Computed values

Calculations on TlAuSe₂ (space group P4/mbm, #127) with r2SCAN+rVV10 yield a formation energy of -0.25 eV/atom.
Calculations on EuTa4C4N (space group R3m) with r2SCAN yield a largest atomic magnetic moment of 6.48 Bohr magnetons, a saturation magnetisation μ_0M_s of 0.66 T, an abs(P(E_F)) of 42 % and a min(E_non-FM) − E_FM of 13 meV per magnetic atom.
With HSE06, we obtain for Cs₂Ba₄I₉ (space group P-1, #2) a calculated energy band gap of 0.38 eV.
Calculations on PdV₄S₈ (space group I-4m2, #119) with r2SCAN yield a volume of 17.7 Å^3/atom.
Calculations on β-Se₂Br₂ with r2SCAN+D4 yield a magnetic moment per atom of 0.00 μ_B/atom.
With G0W0 from HSE06, we obtain for CsRbH₂ (space group R-3m, #166) (start: HSE06) a minimum direct G0W0 band gap (HSE06 starting point) of 5.27 eV and an E_g^dir − E_g (HSE06+G0W0) of 0.05 eV.
Calculations on Cd₃U₂Cl₁₂ (space group P-3, #147) with r2SCAN+rVV10 yield a volume of 23.1 Å^3/atom.
Calculations on K₂PdH₄ (space group I4/mmm, #139) with DD-RSH-CAM with spin-orbit coupling yield a calculated smallest vertical gap relative to the band gap E_g, both from DD-RSH-CAM of 0.09 eV.
Calculations on Na₄P₂S₇ (space group C2, #5) with r2SCAN+rVV10 yield a formation energy of -0.89 eV/atom.
Calculations on KLiYF₅ (space group P2₁/c, #14) with r2SCAN yield a volume of 13.5 Å^3/atom. As measured, it has a volume of 13.68 Å³/atom (diffraction).
With r2SCAN, we obtain for half-Heusler ScPtSb (space group F-43m, #216) a K_0 of 124 GPa.
Calculations on Sc₄Os₇Ge₆ (space group Im-3m, #229) with PBE yield a formation energy of -0.42 eV/atom.
With r2SCAN, we obtain for LiZnF₃ (space group Pnma, #62) a volume of 10.2 Å^3/atom.
With r2SCAN, we obtain for BaRh3Pb2 (space group P6mm) a formation energy of -0.32 eV/atom.
With r2SCAN+rVV10, we obtain for K₂Co₂O₅ (space group C2/m, #12) a volume of 15.9 Å^3/atom.
With PBE, we obtain for cubic EuNbO₃ a shear modulus of 72 GPa and a Young's modulus of 190 GPa.
Calculations on NaLi2AlF6 (space group P42/n) with an optimally tuned hybrid (PBE-based) yield a calculated lowest direct band gap minus fundamental band gap from the optimally tuned hybrid of 0.13 eV, an optimally tuned short-range exact-exchange fraction of 47.9 % and a spread of the WF selected for tuning of 0.60 Å².
With r2SCANh, we obtain for LuHfSbO₆ (space group P-31c, #163) a calculated energy band gap of 5.22 eV.
With HSE06, we obtain for Cs₂TlBiBr₆ (space group Fm-3m, #225) a calculated E_g (direct) of 1.90 eV.
With r2SCAN+rVV10, we obtain for Tl₂InGaSe₄ (space group I-42m, #121) a formation energy of -0.67 eV/atom.
With r2SCAN+rVV10, we obtain for FrPbI3 (space group Pnma) a calculated E_g (direct) of 2.91 eV.
With r2SCAN+D4, we obtain for (SOCl2)2(Cl2) (space group P2/c) a ΔE vs. competing phases of 16 meV per atom.
Calculations on Ti3Sn (space group Pm-3n) with r2SCAN yield a magnetic moment per atom of 0.89 μ_B/atom.
Calculations on YAuH₂ (space group P-6m2, #187) with PBE yield a ρ of 8.98 g/cm^3, a crystal binding energy relative to isolated atoms of 3.25 eV/atom and a total DOS at the Fermi energy of 0.25 per eV per atom.
With r2SCAN, we obtain for SmMg₃Rh₂Hg₂ (space group P4/mmm, #123) a volume of 19.0 Å^3/atom.
With r2SCAN+U, we obtain for Li₃Cr₃SiO₈ (space group P2/m, #10) a formation energy of -2.51 eV/atom.
Calculations on As₃PO₂S₄ (space group P2₁/m, #11) with r2SCAN+D4 yield a formation energy of -0.66 eV/atom.
With r2SCAN, we obtain for CsSbTeO₆ (space group Imma, #74) a magnetic moment per atom of 0.00 μ_B/atom.
Calculations on Mn₂BeAs₂ (space group P4₂/nmc, #137) with r2SCAN+rVV10 yield a ρ of 5.05 g/cm^3, a ΔE vs. competing phases of 103 meV per atom and a crystal binding energy relative to isolated atoms of 3.66 eV/atom.
With r2SCAN0, we obtain for CsBeF₃ (space group Ama2, #40) a formation energy of -3.46 eV/atom.
Calculations on Cs2CuBeF6 (space group P-1) with r2SCAN (remark: the magnetic order is undecided) yield a largest atomic magnetic moment of 0.77 Bohr magnetons, a saturation magnetisation μ_0M_s of 0.07 T and a min(E_non-FM) − E_FM of 0.0 meV per magnetic atom.
With r2SCAN, we obtain for RbBaAuO₂ (space group Cmcm, #63) a ρ of 6.89 g/cm^3, a ΔE vs. competing phases of -34 meV per atom and a crystal binding energy relative to isolated atoms of 4.08 eV/atom.